First-principles data

Crystal, Space group, Case, Theory, Remark, Result, measured
ScGaO₃, R32, -, PBE, without LO-TO splitting, highest phonon wavenumber at q = 0 (without LO–TO splitting) 625 cm-1, -
Cd6S5Se, P3m1, +0.8% biaxial strain in the (10-10) plane, PBEsol, -, directionally averaged hole effective mass (harmonic mean) 0.339 m0; E_strained − E_unstrained 0.686 meV atom⁻¹; avg. in-plane stress (+ = tension) 0.638 GPa, -
anti-rutile Ti₂N, -, -, LDA, -, DOS near EF (about ±0.2 eV) 0.470 states/eV per atom, -
PdF2-type MgF₂, -, -, LDA, -, theoretical density 3.601 g/cm^3; mean nearest-neighbour (NN) spacing 1.986 Å; lattice parameter along the a axis 4.862 Å; minimum distance from Mg to any other atom 1.986 Å, "MgF2 (sellaite, P42/mnm): density 3.15 g/cm³ (specific gravity)"
BiSe, P2₁/c, -, LDA, -, volume per atom 29.1 Å3/atom, BiSe (Fm-3m): volume 26.87 Å³/atom (diffraction)
ordered PbZr₀.₅Ti₀.₅O₃, Imm2, -, PBEsol+U, -, volume per atom 13.4 Å3/atom, -
MgPbSSe, R3m, -, PBE, -, electron band mass 0.29 m0, -
ordered Hf₀.₅Zr₀.₅Se₅, -, "isolated sheet, -0.5% equibiaxial in-plane strain", PET-MAD-S 1.6 (machine-learned potential), -, "E_strained − E_unstrained 0.388 meV atom⁻¹; average in-plane stress σ2D (+ tensile, − compressive) -0.324 N/m", -
HfSe₂, -, isolated sheet, r²SCAN+rVV10, doubtful: it includes the strain energy of another functional's geometry, E_f -1.48 eV atom⁻¹, -
CsPbI3, P4/mbm, -, r2SCAN, doubtful: it includes the strain energy of another functional's geometry, E_f -1.33 eV atom⁻¹, "CsPbI3 (Pnma): formation enthalpy -538.9 kJ/mol, or -1.117 eV/atom (solution calorimetry in DMSO)"
ordered Sn₀.₇₅Si₀.₂₅SSe, P3̄m1, -, PET-OMAD-S+D3(BJ) (machine-learned potential), -, single-crystal elastic constant C44 16.55 GPa; isotropic Poisson ratio (VRH) 0.267, -
RbAgSe, F-43m, -, SevenNet-l3i5 (machine-learned potential), without LO-TO splitting, highest phonon wavenumber at q = 0 (without LO–TO splitting) 135 cm-1, -
SrPbTi2O6, Fm-3m, -, HSEsol, -, "calculated direct gap Eg,dir 3.347 eV", -
Y5AlP6, P-6m2, -, PET-MAD-S 1.6+D3(BJ) (machine-learned potential), -, bulk modulus 69 GPa, -
Mn₂ZnAl, P4/mmm, shear strain of +1.5% between the [110] and [001] directions, PBEsol, -, mean nearest-neighbour (NN) spacing 2.567 Å; minimum first-shell coordination distance d_min of Mn 2.566 Å; first-shell Mn bond distance (max.) 2.711 Å, -
NbMoN₂, P3̄m1, -, PBEsol, -, volume per atom 10.2 Å3/atom, -
ordered InSe₀.₅S₀.₅, R3m, -, HSE06@PBE, -, "calculated direct gap Eg,dir 1.013 eV", -
zinc-blende CdTe, F-43m, +2.4% uniaxial strain along [110], r2SCAN, -, theoretical density 5.612 g/cm^3; mean nearest-neighbour (NN) spacing 2.842 Å; minimum first-shell coordination distance d_min of Cd 2.842 Å; first-shell Cd bond distance (max.) 2.853 Å; mean transverse strain ε_trans -0.820 %, "unstrained CdTe (zincblende, F-43m): density 5.87 g/cm³"
ordered Ta₀.₄Nb₀.₆C, Amm2, -, PBE, -, DOS near EF (about ±0.2 eV) 0.835 states/eV per atom, -
NaCl-type NdS, -, "biaxial ε∥ = +1%, (001) plane", PBE, -, calculated band gap 0.00 eV, "unstrained NdS (NaCl type, Fm-3m): band gap 0 eV (a metal, no gap)"
Ba2FeWO6, Fm-3m, -, PET-OMat-S (machine-learned potential), -, volume per atom 14.2 Å3/atom, volume 13.46 Å³/atom (diffraction)
Tl₂SnPbI₆, P4/mmm, -, LDA, -, electron band mass 0.09 m0, -
CoAl4, I4/mmm, -, PBEsol, -, DOS near EF (about ±0.2 eV) 0.434 states/eV per atom; isotropically averaged Drude plasma energy 6.383 eV; intraband plasma frequency ωp (E ∥ ab) 6.654 eV; Drude plasma energy ħω_p along the c axis 5.806 eV; direction-averaged ρλ 9.755 10⁻¹⁶ Ω m²; product of resistivity and electron mean free path in the ab plane 9.304 10⁻¹⁶ Ω m², -
SiTi, Fm-3m, -0.5% biaxial strain in the (001) plane, LDA, -, electronic DOS g(EF) 0.271 states/eV per atom; avg. Fermi velocity vF 3.492 10⁵ m/s; E_strained − E_unstrained 0.797 meV atom⁻¹; avg. in-plane stress (+ = tension) -1.685 GPa, -